DFT results

HfCo$_{4}$Ag in F$\bar{4}$3m, #216, rhodium dopant on a cobalt site, 1 in 16
functional: DFT (PBEsol)
density of electronic states g(E) within roughly 0.4 eV on either side of the Fermi level: 1.220 states/eV per atom
spin polarization near E$_{F}$: -57.09 %
largest atomic spin magnetic moment: 1.304 Bohr magnetons

BeZn3HgTe5 in P1
functional: DFT (PBEsol)
average volume per atom: 27.8 Å³ per atom

ordered CdSe$_{0.25}$S$_{0.5}$Te$_{0.25}$ in Cm, #8
functional: r2SCAN meta-GGA
mean separation ⟨d⟩ between selenium and its 4 closest neighbors: 2.666 Å
mean separation ⟨d⟩ between sulfur and its 4 closest neighbors: 2.580 Å

ordered PdSi$_{2.5}$Ge$_{0.5}$P$_{2}$ in P1, #1
functional: PET-MAD-S 1.6 (machine-learned potential)
formation energy per atom: -0.25 eV/atom

Nb$_{14}$WZn in P4/mmm, #123, neutral interstitial hydrogen, 32-atom cell
functional: r2SCAN meta-GGA
maximum host-atom displacement: 0.071 Å

ZrPd$_{7}$As$_{2}$ in I4/mmm, #139, (100) face, 4.0 Å film
functional: r2SCAN+D3(BJ)-ATM
remark: doubtful
density of electronic states g(E) within roughly 0.2 eV on either side of the Fermi level: 0.505 states/eV per atom

Ra$_{2}$YOsO$_{6}$ in I4/mmm, #139, neutral yttrium on the radium site, 40-atom cell
functional: DFT (PBEsol)
remark: not the ground state; doubtful: the cell isn't fully relaxed
density of electronic states g(E) within roughly 0.4 eV on either side of the Fermi level: 0.259 states/eV per atom
spin polarization near E$_{F}$: -0.01 %
total magnetization of the cell: 10.95 Bohr magnetons
largest atomic spin magnetic moment: 1.372 Bohr magnetons

La4RhO7 in C2/m, neutral O vacancy (site 3 of 4), 36-atom cell
functional: r2SCAN+D3(BJ)-ATM
density of electronic states g(E) within roughly 0.4 eV on either side of the Fermi level: 0.158 states/eV per atom

SrMgAgSn$_{2}$ in I$\bar{4}$m2, #119, (100) face, 9.2 Å film
functional: BEEF-vdW
remark: doubtful
density of electronic states g(E) within roughly 0.2 eV on either side of the Fermi level: 0.357 states/eV per atom

SnGe13C2 in Cm
functional: GFN1-xTB (tight binding)
density of electronic states g(E) within roughly 0.4 eV on either side of the Fermi level: 0.129 states/eV per atom

HfZr$_{2}$SiC$_{4}$ in P3m1, #156, (11$\bar{2}$0) face, 6.9 Å film
functional: DFT (PBEsol)
surface formation energy: 1.62 J m⁻²

K2PdF3Br in Amm2, (010) surface, 9.9 Å film
functional: HISS+SOC
computed minimum vertical band gap: 3.612 eV

La$_{2}$AgIn$_{3}$ in P3m1, #156, (11$\bar{2}$0) face, 9.8 Å film
functional: r2SCAN+SOC
workfunction: 3.67 eV

Sc2CrH6 in Fm-3m, (111) surface, 11.2 Å film
functional: HSE06 hybrid DFT
E$_{vac}$ − E$_{CBM}$: 1.91 eV

L21 MnCo$_{2}$Al, platinum dopant on a cobalt site, 1 in 16
functional: r2SCAN meta-GGA
density of electronic states g(E) within roughly 0.4 eV on either side of the Fermi level: 0.654 states/eV per atom
spin polarization near E$_{F}$: 23.14 %
total magnetization of the cell: 33.96 Bohr magnetons
largest atomic spin magnetic moment: 3.006 Bohr magnetons

Au$_{2}$Ag in Pnma, #62, (100) face, 11.6 Å film
functional: r2SCAN meta-GGA
average nearest-neighbour interatomic distance: 2.838 Å
slab thickness d between the centres of the outermost atoms: 10.17 Å
minimum nearest-neighbour distance: 2.805 Å

Li$_{2}$CrO$_{2}$F in P$\bar{3}$m1, #164
functional: r2SCAN+rVV10
remark: not the ground state
largest atomic spin magnetic moment: 2.574 Bohr magnetons

CuBS$_{2}$ in I$\bar{4}$2d, #122
functional: DD-RSH-CAM
computed maximum gap around the Fermi energy: 3.157 eV
computed gap between the highest occupied and lowest unoccupied levels: 3.157 eV
experiment: optical gap = 3.61 eV (at an unstated temperature, by diffuse reflectance, on a powder)

Zr$_{2}$PdNiCu$_{2}$Ga$_{2}$ in P$\bar{4}$m2, #115
functional: HSE06 hybrid DFT
density of electronic states g(E) within roughly 0.4 eV on either side of the Fermi level: 0.286 states/eV per atom

Cu$_{2}$Si in P4/nmm, #129
functional: PET-OMAD-S (machine-learned potential)
average volume per atom: 12.5 Å³ per atom

CaFe2Al3 in Cmcm, neutral Al vacancy (8-fold site), 24-atom cell
functional: SOGGA
density of electronic states g(E) within roughly 0.4 eV on either side of the Fermi level: 0.743 states/eV per atom
spin polarization near E$_{F}$: -28.35 %
total magnetization of the cell: 11.11 Bohr magnetons
largest atomic spin magnetic moment: 1.653 Bohr magnetons

Zr$_{6}$CuAs$_{2}$ in P$\bar{6}$2m, #189, (10$\bar{1}$0) face, 12.8 Å film
functional: DFT (PBEsol)
surface formation energy: 1.82 J m⁻²

PbTe2 in Pnnm, (001) surface, 4.7 Å film
functional: DFT (PBEsol)
surface formation energy: 0.16 J m⁻²

ordered Zr$_{0.75}$Ti$_{0.25}$N in I4/mmm, #139, neutral nitrogen monovacancy (next to 1 Ti and 5 Zr), 32-atom cell, from the pure elements
functional: DFT (PBEsol)
E$_{f}$: 3.40 eV

La$_{2}$IrIn$_{8}$ in Cmmm, #65
functional: optB88-vdW
density of electronic states g(E) within roughly 0.4 eV on either side of the Fermi level: 0.422 states/eV per atom

Ba$_{2}$Ag in P$\bar{3}$m1, #164, (10$\bar{1}$0) face, 8.2 Å film
functional: DFT (PBEsol)
density of electronic states g(E) within roughly 0.2 eV on either side of the Fermi level: 1.222 states/eV per atom

Fe$_{2}$CoAl$_{4}$ in I4/mmm, #139, neutral cobalt on the aluminum site, 28-atom cell
functional: r2SCAN+rVV10
remark: doubtful
spin polarization near E$_{F}$: -36.73 %
total magnetization of the cell: 11.04 Bohr magnetons
largest atomic spin magnetic moment: 1.934 Bohr magnetons

Hf2MoO6 in C2/m
functional: DFT (PBEsol)
largest atomic spin magnetic moment: 1.649 Bohr magnetons

RuSeTe in P2$_{1}$3, #198, (001) face, 9.2 Å film
functional: HSE06 hybrid DFT
surface formation energy: 0.99 J m⁻²

SrYCuS3 in Cmcm, neutral Sr-on-Y antisite, 36-atom cell
functional: HSE06 hybrid DFT
computed maximum gap around the Fermi energy: 2.290 eV
computed gap between the highest occupied and lowest unoccupied levels: 0.000 eV

Ba$_{2}$Ga$_{7}$Sn in P$\bar{4}$m2, #115
functional: r2SCAN meta-GGA
remark: doubtful
density of electronic states g(E) within roughly 0.4 eV on either side of the Fermi level: 0.279 states/eV per atom

lead diselenide (PbSe$_{2}$) in I4/mcm, #140
functional: r2SCAN meta-GGA
computed gap between the highest occupied and lowest unoccupied levels: 0.055 eV